DFT results

formula, space group, case, functional, remark, result, measured
Ba2Ti11O24, P1, -, HSE, -, magnetic moment 0.00 μB per atom, -
Nb3AlC2, P63/mmc, neutral C vacancy (V_C), r²SCAN, -, net moment change per monovacancy (ΔM_vac) 0.00 μ_B, -
chalcopyrite BeSnAs2, I-42d, -, "HSE06 with spin-orbit coupling where it matters, averaged at 300 K, over all directions", -, average hole effective mass (HSE06) 0.32 m_e, -
Sm2Pd5Cu5, Pmmm, neutral Cu vacancy (V_Cu), r²SCAN, 4f moments left out, net moment change per monovacancy (ΔM_vac) 0.00 μ_B, -
Ti11Co4Ga9, Cmmm, -, r²SCAN, -, compression modulus 139 GPa, -
Zr2Rh5Si3(010), Cmc21, -, the study of adsorption in HSE06+D4 (starting from r2SCAN's structures), -, ΔE_ads(CO) at the HSE06-D4 level -2.16 eV, -
Cd2Si2SbAs3(201), C2, -, r2SCAN+rVV10, -, surface energy per unit area 0.75 J m-2, -
In31AsN32, Pm-3m, -, r²SCAN, -, average volume per atom 12.6 A^3/atom, -
CaSmAlO4, I4mm, -, HSE, 4f levels left out, calculated Eg^dir 5.37 eV; calculated energy gap including spin-orbit interaction 4.82 eV, -
1T-chromium ditelluride, P-3m1, -, rev-vdW-DF2, -, ρ 6.71 g/cc; E_compound − E_competing phases -18 meV/atom; DOS(EF) 0.51 per eV per atom, -
HfNb2Mo, Immm, -, r²SCAN, -, modulus of elasticity in shear 56 GPa; modulus of elasticity 152 GPa, -
MgGa2SnN4, I-42m, -, DD-RSH-CAM, -, calculated band gap energy Eg from DD-RSH-CAM 2.82 eV, -
Cu2CdSiS4, Pmn21, -, "the study of doping limits (r2SCAN+rVV10, against HSE06's band edges)", -, n-type doping limit below the conduction band minimum 1.03 eV; p-type doping limit above the VBM 0.10 eV, -
VCr2AlB4, Pmmm, -, r²SCAN, -, E_form -0.56 eV per atom, -
cadmium chromate, I41/a, -, r²SCAN, -, average volume per atom 11.8 A^3/atom, CdCrO4 (Cmcm): volume 14.29 Å³/atom (diffraction)
Ge3SiTe4, Pmn21, -, "HSE06 with spin-orbit coupling where it matters, averaged at 300 K, over all directions", -, average hole effective mass (HSE06) 0.07 m_e, -
Be2TeSe(100), P-4m2, -, r2SCAN+rVV10, -, E_vac − E_VBM (semilocal DFT) 5.59 eV; CBM depth below vacuum (semi-local functional) 3.37 eV, -
SrCaSn, Pnma, spin-paired calculation, r²SCAN, -, E_form -0.71 eV per atom, -
Aurivillius-phase strontium bismuth tantalate, Cmc21, -, HSE, -, calculated Eg^dir 3.78 eV; calculated energy gap including spin-orbit interaction 3.78 eV, band gap 3.94 eV (photoconductivity)
scheelite YLF(100), -, -, r²SCAN, -, surface energy per unit area 0.74 J m-2, -
Y2C electride, R-3m, (10-17) surface, r2SCAN+rVV10, -, surface energy per unit area 1.14 J m-2, -
sulvanite-type copper tantalum telluride(100), -, -, the study of adsorption in HSE06 (starting from r2SCAN+rVV10's structures), -, CO adsorption energy (HSE06) -1.16 eV, -
α-lithium aluminum hexahydride, -, -, r²SCAN, -, ρ 1.03 g/cc; E_compound − E_competing phases -16 meV/atom; atomization energy per atom 2.57 eV per atom, density 1.02 g/cm³
orthorhombic CaVO3(121), -, on: anion, r2SCAN+U, -, energy of adsorption Ead of H bound to an anion -0.82 eV, -
cobalt sulfarsenide, P213, -, r²SCAN, -, ρ 6.41 g/cc; E_compound − E_competing phases 12 meV/atom; atomization energy per atom 3.97 eV per atom, density 6330 kg/m³ (cobaltite)
tetradymite-type Bi2Te2Se, R-3m, -, vdW-DF-cx, -, vacuum potential step across an isolated monolayer 0.00 eV, -
Tm2Mo2C3, C2/m, -, r²SCAN, -, ρ 9.38 g/cc; E_compound − E_competing phases 38 meV/atom; DOS(EF) 0.33 per eV per atom, -
Sc6MgRu5, Immm, (100) surface, r²SCAN, -, surface energy per unit area 1.80 J m-2, -
weberite-type Ba2U2O7, -, -, HSE, -, E_form -3.51 eV per atom, "Ba2U2O7 (phase not stated): formation enthalpy -3740 kJ/mol, or -3.5239 eV/atom (298.15 K, solution calorimetry)"
Ag8CuHg4Ge3O16(1-10), P1, -, r²SCAN, -, surface energy per unit area 0.40 J m-2, -
Sc5TiN6(131), C2/m, -, r²SCAN, "on (131), next to N and Sc", "ΔE‡_diss(H2*, r²SCAN) 0.59 eV; DFT-r2SCAN reaction barrier for H2 dissociation starting from the free molecule and clean surface 0.498 eV; H2 dissociated-state energy with the fragments next to each other (r2SCAN meta-GGA) 0.34 eV; r2SCAN transition-state energy for H2 dissociation 0.50 eV", -
CrBr3, R-3, -, r2SCAN+rVV10, -, ρ 4.58 g/cc; E_compound − E_competing phases -249 meV/atom; atomization energy per atom 3.13 eV per atom, "density 4.68 g/cm³ (hexagonal, 298 K), cohesive energy 2.94 eV per atom (heats of formation)"